DFT results

Compound  Space group  System  Method  Remark  Result  measured
tetragonal yttrium cobalt germanide (YCo₂Ge₂)  P4/nmm, #129  (100) surface plane, t_film = 8.0 Å  MACE-MPA-0 (machine-learned potential)  -  surface energy γ 1.4 J m⁻²  -
tetragonal Mn₂Pd₃ intermetallic  I4/mmm, #139  -  PBEsol  not the ground state  formation energy per atom -0.1 eV per atom  -
trigonal FeCo₂ intermetallic  P3̄m1, #164  (112̄0) surface plane, t_film = 7.9 Å  r2SCAN  -  surface energy γ 2.5 J m⁻²  -
monoclinic CoLaNaO₆W  P2₁/m, #11  Va_{Co}×, 40 atoms per supercell  r2SCAN  -  cell spin magnetic moment 11 Bohr magnetons; largest single-site spin moment (m_max) 3.005 Bohr magnetons  -
monoclinic sodium lanthanum yttrium sulfide (Na₂LaYS₄)  P2/m, #10  -  PET-OMat-S (machine-learned potential)  -  mean atomic volume 24 Å³ per atom  -
NaPSe3  P-1  (100) surface, 5.9 Å film  PET-OMat-S+D3(BJ) (machine-learned potential)  -  surface energy γ 0.2 J m⁻²  -
MgSn5Te6  C2/m  (010) surface, 13.2 Å film  vdW-DF3-opt1  doubtful: it includes the strain energy of another functional's geometry  surface energy γ 0.4 J m⁻²  -
rhombohedral MnRuFeGa intermetallic  R3m, #160  Va_{Ga}×, 32 atoms per supercell  PBEsol  -  D(E) averaged from about 0.4 eV below to about 0.4 eV above E_F 0.902 states/eV per atom; spin polarization ratio near the Fermi energy -15.76 %; cell spin magnetic moment 2.121 Bohr magnetons; largest single-site spin moment (m_max) 2.529 Bohr magnetons  -
K2NiF4-type Ca2SiO4  I4/mmm  -  rigid-ion Morse (force field)  -  mean atomic volume 11 Å³ per atom  Ca2SiO4 (P21/c): volume = 12.32 Å³/atom (diffraction)
Ta2Cr  I4/mmm  -  HSE06  -  D(E) averaged from about 0.2 eV below to about 0.2 eV above E_F 0.834 states/eV per atom; average v_F 4.482 10⁵ m/s  -
RuIn2  P4/mmm  -  HSE06  -  mean atomic volume 21 Å³ per atom  -
monoclinic BiNa₂SbTe₄  P2/m, #10  -  HSE06  -  calculated largest E_g near the Fermi energy 1.325 eV; calculated electronic gap between occupied and empty levels 1.325 eV  -
Ge2BiSb3Se8  Pm  -  r2SCAN+rVV10  -  mean atomic volume 26 Å³ per atom  -
fcc Ir  Fm-3m  (311) surface, 13.9 Å film  r2SCAN+SOC  -  D(E) averaged from about 0.2 eV below to about 0.2 eV above E_F 1.055 states/eV per atom  -
NiCu5Al6  Cmmm  neutral Al vacancy (next to 6 Al, 6 Cu and 2 Ni), 36-atom cell, from the pure elements  PBEsol  -  E_form 0.9 eV  -
tetragonal zirconium nickel silicide (ZrNi₂Si₂)  P4/nmm, #129  W_{Zr}, 1 out of 8  r2SCAN  -  ΔE_sub 3.4 eV  -